Computed values

In2STe2 (100) (Imm2, orthorhombic) (slab thickness = 6.5 Å) was studied in HSE06, where its calculated smallest direct gap equals 2.367 eV. Within PBEsol+D3(BJ), a nanosheet of Bi2S2Te (R-3m, rhombohedral) (number of layers: 3) is found to have a calculated smallest direct gap of 1.272 eV. Within HSE06+D3, bismuth selenide iodide (P21/m, monoclinic) is found to have a calculated smallest direct gap of 2.200 eV and a hole mass (harmonic mean over directions) of 1.425 m_e. When BiSeI (Pnma) is measured, the smallest direct gap is 1.39 eV (film, room-temperature photoluminescence peak). ZrPtSe4 (C2/m) was studied in HSE06+D3, where its calculated smallest direct gap equals 1.120 eV. cobalt arsenic sulfide (Pmn21, orthorhombic) was studied in HSE06, where its calculated smallest direct gap equals 1.773 eV. Cu2SnCl6 (R3, rhombohedral) was studied in rVV10, where its calculated smallest direct gap equals 0.356 eV. MgZrN2 (I41/amd, tetragonal) was studied in HSE06, where its calculated smallest direct gap equals 1.607 eV. Within r2SCAN, BeZnGe2As4 (100) (I-4, tetragonal) (slab thickness = 11.0 Å) is found to have a calculated smallest direct gap of 1.083 eV. The (100) surface of Cs2TiClBr5 (I4mm) (11.2 Å film) was studied in HISS+SOC, where its calculated smallest direct gap equals 3.139 eV. indium(III) phosphide (P42/mnm, tetragonal) was studied in vdW-DF3-opt2, where its calculated smallest direct gap equals 0.561 eV. Experimentally, InP (F-43m) has a band gap of 1.42 eV. Within HSE06, ScNbCo2Sb2 (110) (Pmn21, orthorhombic) (slab thickness = 11.3 Å) is found to have a calculated smallest direct gap of 0.732 eV. Within PBEsol, Sr2MgBi2 (Cmc21, orthorhombic) is found to have a calculated smallest direct gap of 0.505 eV. A nanosheet of H3CdSI3 (P1, triclinic) (1L nanosheet) was studied in HSE06+D3, where its calculated smallest direct gap equals 3.888 eV. Within PBEsol, K2Ni3Se4 (Fddd) is found to have a calculated smallest direct gap of 0.412 eV. Within HSE06, PbSbO2I (110) (P21/m, monoclinic) (slab thickness = 11.0 Å) is found to have a calculated smallest direct gap of 3.296 eV. Experimentally, bulk PbSbO2I (alloy, I4/mmm) has a band gap of 2.48 eV (UV/Vis diffuse reflectance). Ga2AlP3 (Cc) was studied in r2SCAN, where its calculated smallest direct gap equals 2.307 eV. Cd2HgZn2S5 (010) (Cm, monoclinic) (slab thickness = 6.0 Å) was studied in HSEsol, where its calculated smallest direct gap equals 2.633 eV. Within HSE06, La2PAs (110) (P4/mmm, tetragonal) (slab thickness = 6.0 Å) is found to have a calculated smallest direct gap of 0.459 eV. Cd4ZnSe2Te3 (11-20) (R3m, rhombohedral) (slab thickness = 6.6 Å) was studied in HSE06, where its calculated smallest direct gap equals 2.305 eV. Within HSE06@PBE, Sb2O3 (Pccn) is found to have a calculated smallest direct gap of 3.095 eV. In the lab, Sb2O3 (Pccn) shows an optical gap of 3.3 eV (orthorhombic). SnGeS2Se2 (Cm) was studied in LDA, where its calculated smallest direct gap equals 0.422 eV. Within HISS, RbK2P (Fm-3m, cubic) is found to have a calculated smallest direct gap of 1.931 eV. Within r2SCAN, wolframite-type gallium orthoniobate (010) (slab thickness = 16.7 Å) is found to have a calculated smallest direct gap of 3.351 eV. Within HSE06, caesium hexafluorotitanate (110) (Fm-3m, cubic) (slab thickness = 12.7 Å) is found to have a calculated smallest direct gap of 7.142 eV. Within HISS, NaGeP (11-20) (P63mc, hexagonal) (slab thickness = 5.4 Å) is found to have a calculated smallest direct gap of 1.933 eV. BaGaSnSb3 (010) (P21/m, monoclinic) (slab thickness = 9.0 Å) was studied in PBEsol (remark: doubtful: the gap is so narrow that the bands may be crossed or inverted), where its calculated smallest direct gap equals 0.060 eV. SiSe (Cmc21) was studied in r²SCAN+D3(BJ), where its calculated smallest direct gap equals 0.775 eV. Within HSEsol, SnSiGe2 (Imm2) is found to have a calculated smallest direct gap of 0.210 eV. Within HSE06, CaMgGe (001) (Pnma, orthorhombic) (slab thickness = 4.1 Å) is found to have a calculated smallest direct gap of 0.669 eV. Within HISS+SOC, a (100)-oriented film of CsHSe (slab thickness of about 10 Å, indexed in the ordered cell, Cs atoms nearest the surface replaced with Tl) is found to have a calculated smallest direct gap of 2.954 eV. NaLiTe (100) (Pnma, orthorhombic) (slab thickness = 11.4 Å) was studied in HSE06, where its calculated smallest direct gap equals 2.450 eV. Within HSE06, CsLiPbSe2 (010) (C2/m, monoclinic) (slab thickness = 9.0 Å) is found to have a calculated smallest direct gap of 2.639 eV.